Simulation summary

Formula, Symmetry, Case, Theory, Remark, Result, experiment
MnP-type RhGe, -, "(100) facet, 5.7-Å-thick slab", AM05, doubtful, density of electronic states g(E) within roughly 0.2 eV on either side of the Fermi level 0.637 states/eV per atom, -
rhombohedral Ca2N, R-3m, "(11-20) facet, 3.6-Å-thick slab", MACE-MPA-0 (machine-learned potential), -, E_surf 0.5 J/m², -
tetragonal ZrHfO4, I41/a, -, MACE-MPA-0 (machine-learned potential), -, formation energy from the elements -3.6 eV atom⁻¹, -
AgCrSe2, R3m, -, DFT (PBE), -, calculated band-gap energy 0.3 eV, "band gap = 0.5 eV (ordered layered phase, single crystal, optical conductivity from reflectivity)"
Al3GaO6, R3, "neutral Al vacancy (site 3 of 3), 40-atom cell", DFT (r2SCAN), -, M_tot per cell 3 Bohr magnetons; largest local magnetic moment (spin contribution) 0.406 Bohr magnetons, -
fluorite-type CoSi2, Fm-3m, "(110) facet, 5.6-Å-thick slab", DFT (PBE), -, density of electronic states g(E) within roughly 0.2 eV on either side of the Fermi level 0.495 states/eV per atom, -
rhombohedral CdZn2S3, R3, "substitutional Hg impurity at the Zn site (site 2 of 2), 1 out of 8", HSE03, -, calculated largest spacing between adjacent energy levels near the Fermi level 2.081 eV; calculated electronic gap between occupied and empty levels 2.081 eV, -
rhombohedral GeTe, -, "substitutional Sb impurity at the Ge site, doped with 25% antimony", DFT (r2SCAN), -, calculated electronic gap between occupied and empty levels 0.000 eV, -
zinc-blende BP, F-43m, "(110) facet, 9.6-Å-thick slab", DFT (PBE), -, mean nearest-neighbor separation 1.933 Å; z_max − z_min of the slab's atomic positions 8.305 Å; minimum atomic pair distance r_min 1.894 Å, -
orthorhombic TiMoCo2Si2, Pmn21, "(100) facet, 7.2-Å-thick slab", revPBE, -, calculated band-gap energy 0.0 eV, -
monoclinic W2Se3Te, C2/m, -, vdW-DF-cx, -, calculated min. direct gap 1.211 eV, -
monoclinic Bi3Sb3Se4Te5, Cm, -, optB88-vdW, doubtful: the gap is so narrow that the bands may be crossed or inverted, calculated band-gap energy 0.1 eV, -
Ni2GaSb, Pmn21, "(100) surface, 3.6 Å film", DFT (LDA), -, density of electronic states g(E) within roughly 0.2 eV on either side of the Fermi level 0.813 states/eV per atom, -
stishovite (SiO2), -, "(100) facet, 10.5-Å-thick slab", DFT (LDA), -, ionization energy 8.7 eV, SiO2 (amorphous): ionisation energy = 9.4 eV
monoclinic Ir2SbAsS2, P21, "(001) facet, 11.8-Å-thick slab", PBE0@PBE, -, EA 4.2 eV, -
orthorhombic Li3AgAuF5, Imm2, -, DFT (PBE), doubtful: it includes the strain energy of another functional's geometry, formation energy from the elements -2.2 eV atom⁻¹, -
trigonal Te, -, -, DFT (LDA), -, V/N 32 Å^3/atom, volume = 33.99 Å³/atom (diffraction)
trigonal MoSeTe, P-3m1, "2D form, 1 ML", DFT (LDA), doubtful, EA 3.7 eV, -
SnSiO4, I41md, -, MACE-MPA-0+D3(BJ) (machine-learned potential), -, shear modulus (VRH average) 89.93 GPa; polycrystalline Young's modulus (Hill) 237.3 GPa; highest phonon frequency at q = 0 for the cell used in the calculation 865.5 cm⁻¹; Voigt-Reuss-Hill Poisson ratio ν_VRH 0.320; polycrystalline P-wave velocity 7.674 km/s; aggregate shear-wave velocity V_S 3.952 km/s, -
In3PSb2, I-4m2, -, DFT (PBE), -, formation energy from the elements -0.1 eV atom⁻¹, -
triclinic Li2Al2SiGe3O12, P1, -, PBE+D3(BJ), -, effective mass of electrons 0.44 m₀, -
orthorhombic ZrTiW2N2, Amm2, "(010) facet, 14.1-Å-thick slab", DFT (r2SCAN), "doubtful: the cells may differ in a second way, such as a distortion that only some of them made, so their differences needn't come from the stated change", density of electronic states g(E) within roughly 0.2 eV on either side of the Fermi level 0.578 states/eV per atom, -
tetragonal CoNiSi4, P4/nmm, "(100) facet, 7.5-Å-thick slab", PET-OMat-S (machine-learned potential), -, E_surf 1.5 J/m², -
VW3, Cmmm, "(010) surface, 4.4 Å film", DFT (PBEsol), -, WF 4.7 eV, -